{"compound": "CrCu3", "space_group": "Pmmn, orthorhombic", "system": "using the CrRh3 cell parameters", "method": "LDA", "net magnetization [μB/atom]": 0.91}
{"compound": "UWN4", "space_group": "P4/mmm", "method": "HSE12", "calculated electronic band gap [eV]": 0.00}
{"compound": "CoAgCu2", "space_group": "Pmm2, orthorhombic", "method": "r²SCAN", "N(E) within ~0.2 eV of E_F [states/eV per atom]": 0.423, "spin polarization around the Fermi energy [%]": -39.87, "highest spin moment of any atom [Bohr magnetons]": 2.038}
{"compound": "calcium thioaluminate", "space_group": "I422, tetragonal", "system": "uniaxial strain ∥ [100]: +1.6%, transverse dimensions constant", "method": "HSEsol", "calculated electronic band gap [eV]": 4.51, "observed": "CaAl2S4 (Fddd): optical gap 4.83 eV (at 13 K, by optical absorption, on a single crystal)"}
{"compound": "BaSrLiRuO6", "space_group": "F-43m, cubic", "method": "r²SCAN", "N(E) within ~0.2 eV of E_F [states/eV per atom]": 0.567}
{"compound": "YNiCu", "space_group": "Pmma, orthorhombic", "method": "PBEsol", "enthalpy of formation [eV/atom]": -0.31}
{"compound": "Mg5NbO6", "space_group": "C2/m, monoclinic", "method": "r²SCAN", "remark": "doubtful: a missing or small moment may come from starting with too little spin, or none", "enthalpy of formation [eV/atom]": -2.55}
{"compound": "RaMgSbH", "space_group": "P3m1, trigonal", "method": "r²SCAN", "electron effective mass [mₑ]": 0.29}
{"compound": "Sc6MgZnO2", "space_group": "Fm-3m, cubic", "system": "+1.6% equibiaxial strain in (110), other strain components zero", "method": "r²SCAN", "remark": "doubtful", "E_strain [meV atom⁻¹]": 6.632}
{"compound": "PdNi5Te6Se2", "space_group": "R3m", "system": "at 1 GPa", "method": "PET-OMat-S (machine-learned potential)", "atomic volume [Å3/atom]": 21.2}
{"compound": "RhPtAgAl", "space_group": "F-43m, cubic", "method": "PBEsol", "lowest optical-branch frequency at the BZ center (negative for an imaginary mode) [cm⁻¹]": 114.9}
{"compound": "InCdCrBr6", "space_group": "P312, trigonal", "method": "PBEsol", "ρ_calc [g/cm^3]": 4.547, "mean NN distance [Å]": 2.602, "length of lattice vector a [Å]": 6.825, "unit-cell edge length c [Å]": 6.868, "average of the 6 shortest interatomic distances from the In site [Å]": 3.179}
{"compound": "Ni3Co", "space_group": "P6_3/mmc, hexagonal", "method": "PBEsol", "atomic volume [Å3/atom]": 10.4}
{"compound": "Hf5Pd3", "space_group": "P4/mmm, tetragonal", "method": "BEEF-vdW", "N(E) within ~0.2 eV of E_F [states/eV per atom]": 0.884}
{"compound": "Ni2Cu3", "space_group": "Immm, orthorhombic", "system": "-1% biaxial strain parallel to (100)", "method": "MACE-MPA-0 (machine-learned potential)", "atomic volume [Å3/atom]": 11.4}
{"compound": "Be3Zn3Se4Te2", "space_group": "P3m1, trigonal", "method": "PBEsol", "atomic volume [Å3/atom]": 21.4}